First-principles data

Q: What does HSE06 hybrid DFT give for orthorhombic cesium tin bromide?
A: The min. optical phonon freq. at Γ (imag. as negative) is -48.32 cm^-1.

Task: estimate the HSE06 hybrid DFT result for Al3InAs4 [P-43m, #215].
Answer: calculated Eg^dir 2.215 eV

Q: What does HSE06 hybrid DFT give for ScNi4Cu [F-43m] (at 4 GPa)?
A: The average volume per atom is 12.0 Å³ per atom.

Task: estimate the r²SCAN+D3(BJ) result for silver aluminium selenide [P42/m, #84] (remark: doubtful: it includes the strain energy of another functional's geometry).
Answer: relative energy E_rel (reference: P-4m2 structure) 62.44 meV atom⁻¹

Q: What does WC give for Ga3AlS6 [P1, #1]?
A: The me* is 0.25 m_0.

Q: What does r2SCAN meta-GGA give for HgCu2GeTeSSe2 [P1, #1]?
A: The isotropic shear modulus μ (Hill approximation) is 24.20 GPa, the Hill Young's modulus EH is 64.19 GPa, the Poisson's ratio (Hill) is 0.326, the polycrystalline P-wave velocity is 3.857 km s⁻¹, the polycrystalline transverse sound velocity is 1.960 km s⁻¹ and the Debye temperature from elastic constants is 227.8 K.

Task: estimate the HSEsol result for WMnBaO6 [P312, #149].
Answer: maximum local spin moment 2.941 μB

Q: What does DFT (PBEsol) give for Cd5Se2Te3 [R3m, #160]?
A: The average volume per atom is 31.7 Å³ per atom.

Q: What does mTASK give for Cu2Co [P-62m, #189] (in the CoAl2 lattice)?
A: The electronic density of states near the Fermi level (within about 0.2 eV) is 0.814 states/eV per atom, the near-EF spin polarization is -64.68 % and the maximum local spin moment is 2.195 μB.

Q: What does r2SCAN meta-GGA give for KAgAsCl6 [C2] (remark: doubtful: two programs disagree under PBEsol)?
A: The c-axis length is 6.596 Å.

Q: What does DD-RSH-CAM give for lutetium tantalate [P2/c, #13] (under uniaxial strain of +2.4% in the [010] direction, other dimensions fixed) (remark: doubtful: the step to a band edge, which was taken from another method's bands, may not hold here)?
A: The calculated bandgap energy is 7.28 eV.

Task: estimate the r2SCAN meta-GGA result for Mg2SrAs2 [I4/mmm, #139].
Answer: ΔHf -1.03 eV atom⁻¹

Task: estimate the r2SCAN meta-GGA result for AlVTi2C2 [P3m1, #156].
Answer: ρ 4.546 g/cc, nearest-neighbor distance averaged over all atoms 2.191 Å, cell parameter a 3.022 Å, c-axis length 18.26 Å and V-site bond distance averaged over the first neighbor shell 2.082 Å

Q: What does r2SCAN meta-GGA give for BaAu2Ga2 [I4/mmm] (+1.5% uniaxial strain along [001])?
A: The average transverse strain is -0.516 %.

Q: What does PBEsol+DMFT give for MoWTi2S2Se6 [Pmm2, #25] ((010)-plane biaxial strain: +2%, cell clamped out of plane)?
A: The maximum PM-phase persistent d-shell moment is 0.286 μB, the max. d-shell μ_inst is 1.779 μB and the m*/m_band is 1.103.

Task: estimate the PET-OMAD-S (machine-learned potential) result for Pb2Na2S3 [C2/m, #12] ([001] axis strained uniaxially by +0.75%).
Answer: average volume per atom 28.4 Å³ per atom

Task: estimate the BEEF-vdW result for BiAsSe [C2/m, #12] (2 GPa).
Answer: min. optical phonon freq. at Γ (imag. as negative) -40.54 cm^-1

Task: estimate the DFT-LDA result for WNiF6 [R-3, #148].
Answer: maximum local spin moment 1.246 μB

Task: estimate the BEEF-vdW result for CuAl [P21/m, #11].
Answer: electronic density of states near the Fermi level (within about 0.4 eV) 0.276 states/eV per atom

Task: estimate the PET-OMat-S (machine-learned potential) result for ZnTi6As2 [P-62m, #189].
Answer: ΔHf -0.57 eV atom⁻¹

Q: What does DFT-LDA give for ZrTi2ZnIn2 [I4/mmm]?
A: The average volume per atom is 17.7 Å³ per atom.

Q: What does DFT (PBEsol) give for Ba2Au [P-3m1]?
A: The average volume per atom is 47.0 Å³ per atom.

Task: estimate the SevenNet-l3i5 (machine-learned potential) result for kesterite copper zinc germanium selenide.
Answer: average volume per atom 22.5 Å³ per atom
Experimentally, Cu2ZnGeSe4 (I-42m) has a volume of 21.73 Å³/atom (diffraction).

Q: What does HSE06 hybrid DFT give for alpha′-InAg3 ([001], [110] shear strain component = +2.25%)?
A: The electronic density of states near the Fermi level (within about 0.2 eV) is 0.244 states/eV per atom, the mean magnitude of the group velocity on the Fermi surface is 14.19 10⁵ m/s and the shear stress component is 1.163 GPa.